Calculations on hexagonal CdGa₂SiO₆ [P-6m2] with SevenNet-l3i5 (machine-learned potential) yield a V/N of 12.4 Å³ per atom. With DFT-PBE, we obtain for monoclinic ZnAl₆SnN₈ [Pm] (uniaxial [010] strain of -4.5%, laterally clamped) an average electron effective mass of 0.28 m_e. With MACE-MPA-0 (machine-learned potential), we obtain for tetragonal BaCaTi₂O₆ [P4/mmm] (at 4 gigapascals) a V/N of 12.2 Å³ per atom. With DFT-PBEsol, we obtain for triclinic nickel tantalate (NiTa₂O₆) [P-1] (+2% equibiaxial strain in (001)) a lattice parameter along the a axis of 5.079 Å, a length of lattice vector b of 7.529 Å, a cell parameter along the c axis of 9.047 Å, a ρ of 7.649 g/cc, an average nearest-neighbor distance ⟨dNN⟩ of 1.850 Å and a minimum distance from Ta to its nearest neighbors of 1.775 Å. Calculations on CdTiN2 [R-3m] (-0.8% biaxial strain in the (0001) plane) with PET-OMat-S (machine-learned potential) yield an E_strain of 1.910 meV/atom and an average in-plane stress (tensile positive) of -3.243 GPa. Calculations on tetragonal ordered Sc₀.₆Al₀.₄N [I4/mmm] with DFT-PBE (remark: doubtful: the gap is so narrow that the bands may be crossed or inverted) yield a computed smallest direct gap of 0.152 eV. With revPBE, we obtain for delta-WN [P-6m2] (-1% biaxial strain in the (11-20) plane) a V/N of 10.3 Å³ per atom. Experiment gives unstrained WN (P-6m2) a volume of 10.23 Å³/atom (diffraction). With GFN1-xTB (tight binding), we obtain for willemite-II silicon nitride (-3% equibiaxial strain in (111)) an E_strain of 26.08 meV/atom and an average in-plane stress (tensile positive) of -13.61 GPa. Calculations on orthorhombic TiNbSi₂ [Immm] (uniaxial [010] strain of -3.6%) with PET-MAD-S 1.6 (machine-learned potential) yield a V/N of 14.8 Å³ per atom. Calculations on monoclinic HfVS₄ [Pc] with MACE-MPA-0 (machine-learned potential) yield a bulk modulus B0 of 49 GPa. With DFT-PBE, we obtain for cubic Cd₃PbS₄ [Pm-3m] a N(E) within ~0.2 eV of EF of 0.136 states/eV per atom. Calculations on orthorhombic TlSbHf₂O₆ [Amm2] with MACE-MPA-0 (machine-learned potential) yield a V/N of 14.6 Å³ per atom. Calculations on monoclinic antimony sulfide (Sb₂S₃) [C2/m] with PBE+D3 yield a V/N of 25.3 Å³ per atom. When Sb2S3 (Pnma) is measured, the volume is 24.16 Å³/atom (diffraction). Calculations on monoclinic Ca₂HfRuO₆ [C2/m] with MACE-MPA-0 (machine-learned potential) yield a bulk modulus B0 of 166 GPa. With DFT-PBE, we obtain for tetragonal magnesium zirconate (MgZrO₃) [I4/mcm] a ρ of 4.304 g/cc, an average nearest-neighbor distance ⟨dNN⟩ of 2.118 Å, a lattice parameter along the a axis of 5.614 Å, a cell parameter along the c axis of 8.005 Å and an average nearest-neighbor distance at the 8-coordinate Mg site of 2.589 Å. Calculations on orthorhombic MnPtPdNi [Pmmm] with DFT-PBEsol yield a magnetic moment per atom of 1.14 Bohr magnetons per atom.